Simulation summary

Task: estimate the an optimally tuned hybrid (PBE-based) result for the potassium cadmium oxide K₆CdO₄ in P6₃mc.
Answer: optimally tuned short-range exact-exchange fraction 23.3 % and spatial spread of the Wannier orbital on which the hybrid functional is tuned 4.63 Å²

Q: What does r²SCAN+rVV10 give for the titanium nickel nitride Ti₃NiN in I4/mcm?
A: The spin polarization P of the electric current (P < 0 for minority spin) is -7 %, the vF (rms) is 1.90 10⁵ m/s, the lowest Drude plasma frequency in any crystal direction is 2.08 eV, the product of bulk resistivity and electron mean free path is 16.8 10⁻¹⁶ Ω m², the ρ0λ along the optimal transport axis is 11.5 10⁻¹⁶ Ω m² and the ρ × λ (worst-case axis) is 21.7 10⁻¹⁶ Ω m².

Task: estimate the r²SCAN result for Zn2SiO4 in R-3.
Answer: ρ_calc 4.26 g/cc, E_hull (compound itself excluded from the hull) -33 meV per atom and atomization energy per atom 4.97 eV/atom
Measurements on Zn2SiO4 (R-3) find a density of 3.9 g/cm³ (willemite).

Task: estimate the r²SCAN+rVV10 result for the potassium gallium bromide K₃GaBr₄ in Pm3̄m.
Answer: heat of formation -1.60 eV/atom

Task: estimate the r²SCAN+rVV10 result for PbThI6 in P-31c.
Answer: m*_DOS,e 2.12 m₀, effective electron mass mn* in the direction of lowest mass 0.71 m₀, heaviest principal electron mass 1.18 m₀, energy of the next band above the CBM at the same k-point, relative to the CBM 0.21 eV, DOS effective mass md* for holes 0.60 m₀ and smallest principal effective mass of holes 0.58 m₀

Q: What does r²SCAN+rVV10 give for intermetallic Sc₂ReIn in Fm3̄m?
A: The total magnetic moment per atom is 0.00 μB/atom.

Q: What does r²SCAN give for Ba3Ge2O4Te3 in R3m?
A: The total magnetic moment per atom is 0.00 μB/atom.

Q: What does DD-r²SCANH with spin-orbit coupling give for ordered W₀.₅Mo₀.₅Te₂ in P6̄m2?
A: The DD-r²SCANH Eg(min. direct) − Eg(fundamental) is 0.31 eV.

Q: What does HSE06 give for ordered LiGaTe₁.₅S₀.₅ in C2?
A: The theoretical electronic band gap is 2.73 eV.

Q: What does r²SCAN, averaged at 300 K give for CaGeS₂ in P2₁/m?
A: The average hole effective mass is 0.34 m₀.

Task: estimate the PBE result for the cerium osmium silicide CeOsSi in I4₁md.
Answer: volume 20.6 Å³ per atom
Experiment gives CeOsSi (P4/nmm) a volume of 20.02 Å³/atom (diffraction).

Q: What does r²SCAN give for intermetallic ThZn₄ in I4/mmm?
A: The total magnetic moment per atom is 0.00 μB/atom.

Q: What does PBE give for the manganese palladium arsenide MnPdAs in F4̄3m?
A: The volume is 17.9 Å³ per atom.

Task: estimate the r²SCAN result for ordered Hf₀.₅Ti₀.₅O₂ in Cmm2.
Answer: ρ_calc 6.93 g/cc, E_hull (compound itself excluded from the hull) 54 meV per atom and atomization energy per atom 7.24 eV/atom
In the lab, Hf0.5Ti0.5O2 (Pbcn) shows a density of 7.21 g/cm³.

Q: What does r²SCAN give for intermetallic MgIr in Pm3̄m?
A: The volume is 14.7 Å³ per atom.

Q: What does r²SCAN+rVV10 give for Tl₃MoO₄(HTeO₃)·2H₂O in P1?
A: The total magnetic moment per atom is 0.00 μB/atom.